Computed values

Y2O2(O2) in C2/m, (201) surface; r2SCAN meta-GGA; γ_surf 1.08 J m-2
Cu₂SnSe₂S in No. 9; r2SCAN meta-GGA; formation energy from the elements -0.36 eV/atom
Be₂GeSiN₄ in No. 82; DD-r2SCANH with spin-orbit coupling; DD-r2SCANH minimum direct gap minus fundamental gap 0.13 eV
Mn₄Co₅Ga in No. 123; r2SCAN meta-GGA; total magnetic moment per atom 0.00 Bohr magnetons per atom
Zr7O11N2 in P1; r2SCAN meta-GGA; cell volume per atom 11.8 Å³ per atom
face-centered cubic zirconium; r2SCAN meta-GGA; lowest principal value of ρ_e-ph at 300 K from r2SCAN with any correction for spin-orbit interaction 34.18 uOhm cm
Tl₂Cd₅Se₈(301) slab in No. 119; r2SCAN+rVV10 (remark: may be polar); γ_surf 0.51 J m-2
HfTaSe₄ in No. 12; r2SCAN meta-GGA; cell volume per atom 24.6 Å³ per atom
CaCdSn₂As₄ in No. 82; r2SCAN+rVV10; largest principal value of the r2SCAN BTE lattice thermal conductivity tensor at 300 K 1.25 W/(m·K)
Ti₅O₂ in No. 12; r2SCAN meta-GGA; crystal density 4.99 g/cm³; formation energy ΔE_cp relative to the most competing phases 23 meV atom⁻¹; cohesive energy (E_coh) 5.86 eV/atom; DOS at the Fermi level 0.43 per eV per atom
LiNb₂Te₄ in No. 156; r2SCAN+rVV10; cell volume per atom 26.1 Å³ per atom
Sm-type metallic lithium; phonons alone in r2SCAN, at 300 K; electron MFP at 300 K (r²SCAN, incl. SOC correction if any) 11.5 nm; intrinsic (phonon-limited) resistivity ρ_e-ph at T = 300 K (r²SCAN plus SOC correction, if any) 9.13 uOhm cm
bixbyite scandium(III) oxide; r2SCAN0; cell volume per atom 11.8 Å³ per atom; vs experiment: volume = 11.89 Å³/atom (296 K, diffraction)
LaMoGe3 in P63/mmc; r2SCAN with the coupling to phonons; electronic heat capacity coefficient γ_el (r2SCAN functional) 7.99 mJ/(mol K²)
Hf₂TiO₆ in No. 136; r2SCAN meta-GGA; r2SCAN phonon thermal conductivity in the a direction at 300 K from Boltzmann transport theory 7.11 W/(m·K); lattice thermal cond. κ_latt ∥ b (T = 300 K, r2SCAN, Boltzmann eq.) 7.11 W/(m·K); lattice thermal conductivity along the c axis at 300 K (BTE, r2SCAN) 8.28 W/(m·K); phonon MFP at 50% of cumulative κ_L at 300 K from the Boltzmann transport equation with r2SCAN 19.9 nm; average lattice thermal conductivity κ_L at 300 K without isotope scattering (Boltzmann transport equation, r2SCAN) 7.55 W/(m·K); proportion of heat-carrying phonon scattering due to four-phonon interactions in an r2SCAN BTE calculation at 300 K 11.0 %
Fe3Al8 in C2/c; r2SCAN meta-GGA; elastic shear modulus 93 GPa; elastic modulus 220 GPa
CaAlO(BO₃) in No. 66, ISPIN = 1; r2SCAN meta-GGA; crystal density 2.59 g/cm³; cohesive energy (E_coh) 6.46 eV/atom
Cu₂In₂Se₃S in No. 5; HSE06 hybrid DFT; calculated direct band gap 0.91 eV; vs experiment: CuInS0.5Se1.5 (alloy, I-42d): band gap = 1.0 eV (film, spray pyrolysis)
Sc₂GeAs in No. 63; r2SCAN meta-GGA; elastic shear modulus 58 GPa; elastic modulus 144 GPa
CuPt-type In₀.₅Ga₀.₅P, gap: HSE06, wavelength: 589, thickness: 500; an independent-particle absorption spectrum (r2SCAN, shifted to HSE06's gap); calculated energy of the absorption threshold above the fundamental gap 0.16 eV; real refractive index (589 nm) 3.36; birefringence at 589 nm 0.044
AgBr₂ in No. 12; DFT (PBEsol); electrical resistivity at 300 K 80.0 uOhm cm
Be₂Si₂As₃P(210) slab in No. 5; r2SCAN meta-GGA; γ_surf 1.10 J m-2
LaCO in No. 12, start: r²SCAN; GW (G0W0 from r2SCAN); calculated electronic band gap 5.12 eV
Ba₂Ir₅B₄ in No. 69; r2SCAN meta-GGA; elastic shear modulus 100 GPa; elastic modulus 252 GPa